## TaW2MoAs4 (Amm2)
DFT-HSE06 results
atomic volume: 16.2 Å3/atom

## MgAl2O4 spinel
OFR2 results
atomic volume: 9.5 Å3/atom
observed: volume = 9.42 Å³/atom (diffraction)